{"formula": "Mg2ScPd3", "sg": "P4/mmm", "case": "point defect V_Pd^{0} (next to 4 Mg, 6 Pd and 4 Sc), 24 atoms per supercell, pure elements as reference", "xc": "MS-B86bl", "remark": "doubtful: it includes the strain energy of another functional's geometry", "formation energy [eV]": 2.0}
{"formula": "Au3Ag2In (100)", "sg": "Pmmn", "case": "9.6 Å thick film", "xc": "OFR2", "remark": "doubtful: it includes the strain energy of another functional's geometry", "surface energy [J/m2]": 0.8}
{"formula": "Ba2CuO2F2", "sg": "I4/mmm", "case": "neutral O interstitial, 35-atom cell, from the pure elements", "xc": "HSE", "remark": "doubtful: it includes the strain energy of another functional's geometry", "formation energy [eV]": 1.0}
{"formula": "Mn2FePtNi4Pd4", "sg": "P1", "xc": "GGA-PBEsol", "magnetic moment [μB/atom]": 1.2}
{"formula": "double perovskite Ca2FeOsO6 (010)", "case": "5.5 Å thick film", "xc": "GGA-PBEsol", "remark": "doubtful", "ionization potential [eV]": 4.2}
{"formula": "K2Pb2O3", "sg": "I2_13", "case": "point defect Sn_Pb, 1/8 substitution", "xc": "HSE", "calculated widest gap near the Fermi level [eV]": 2.215, "calculated gap between filled and empty levels [eV]": 2.215}
{"formula": "Hf2RuSi2 (100)", "sg": "P4/mbm", "case": "12.5 Å thick film", "xc": "HSE12s", "remark": "doubtful: it includes the strain energy of another functional's geometry", "surface energy [J/m2]": 2.6}
{"formula": "BaSn2Ge2", "sg": "I4/mmm", "xc": "r²SCAN", "formation energy [eV/atom]": -0.3}
{"formula": "In5Ga2As7", "sg": "Cm", "case": "Zn substituting for In (site 4 of 5), 1 in 15", "xc": "GGA-PBEsol", "substitution energy [eV]": 0.4}
{"formula": "ScZr4Zn5", "sg": "P4/mmm", "case": "neutral Zn vacancy (site 3 of 3), 40-atom cell", "xc": "r²SCAN", "density of states within about 0.4 eV of the Fermi level [states/eV per atom]": 0.677}
{"formula": "TiTa2Mo3 (110)", "sg": "P4/mmm", "case": "6.7 Å thick film", "xc": "GGA-PBEsol", "surface energy [J/m2]": 2.8}
{"formula": "Sc2Pd2Ag", "sg": "P4/mbm", "xc": "GGA-PBEsol", "bulk modulus [GPa]": 114}
{"formula": "Fe2Pd9Bi", "sg": "P4/mmm", "case": "point defect Co_Pd (site 4 of 4), 1/18 substitution", "xc": "GGA-PBEsol", "substitution energy [eV]": 0.7}
{"formula": "CsRbPdSe2", "sg": "Imm2", "case": "point defect O_i^{0}, 35 atoms per supercell, pure elements as reference", "xc": "r²SCAN", "formation energy [eV]": -1.1}
{"formula": "TiAl8 (001)", "sg": "I4/mmm", "case": "3.9 Å thick film", "xc": "r²SCAN", "surface energy [J/m2]": 1.3}
{"formula": "CaIrGaAl", "sg": "R3m", "case": "(11-20) surface, 4.3 Å film", "xc": "r²SCAN+SOC", "remark": "doubtful: it includes the strain energy of another functional's geometry", "surface energy [J/m2]": 1.2}
{"formula": "NbCo6Al5", "sg": "Cmmm", "xc": "r²SCAN", "remark": "doubtful: it includes the strain energy of another functional's geometry", "formation energy [eV/atom]": -0.5}
{"formula": "chalcopyrite AgAlS2", "sg": "I-42d", "case": "Rh substituting for Ag, 1 in 10", "xc": "HSE", "calculated gap between filled and empty levels [eV]": 1.852, "net spin moment of the cell [μB]": 2, "largest spin moment on one atom [μB]": 1.507}
{"formula": "BiNbO4", "sg": "P-1", "case": "point defect Mo_Bi (6-fold site), 1/4 substitution", "xc": "HSE", "calculated widest gap near the Fermi level [eV]": 2.258, "calculated gap between filled and empty levels [eV]": 2.258, "net spin moment of the cell [μB]": 3, "largest spin moment on one atom [μB]": 1.928, "measured": "BiNbO4 (P-1): optical gap 3.36 eV (at an unstated temperature, by diffuse reflectance, on a polycrystal)"}
{"formula": "Hf2CSn", "sg": "R3m", "case": "(11-20) surface, 8.2 Å film", "xc": "SevenNet-0 (machine-learned potential)", "surface energy [J/m2]": 1.7}
{"formula": "Sr2ScO3F (100)", "sg": "P4/nmm", "case": "8.0 Å thick film", "xc": "SOGGA", "remark": "doubtful: it includes the strain energy of another functional's geometry", "surface energy [J/m2]": 0.8}
{"formula": "LaAu", "sg": "Pnma", "xc": "GGA-PBEsol", "volume [Å³/atom]": 26}
{"formula": "WTi2Si2C5", "sg": "R3m", "case": "point defect W_Si^{0} (site 1 of 2), 40 atoms per supercell, pure elements as reference", "xc": "GGA-PBEsol", "formation energy [eV]": 1.3}
{"formula": "MnPd2Au3Ni6", "sg": "Pmm2", "xc": "BEEF-vdW", "magnetic moment [μB/atom]": 0.6}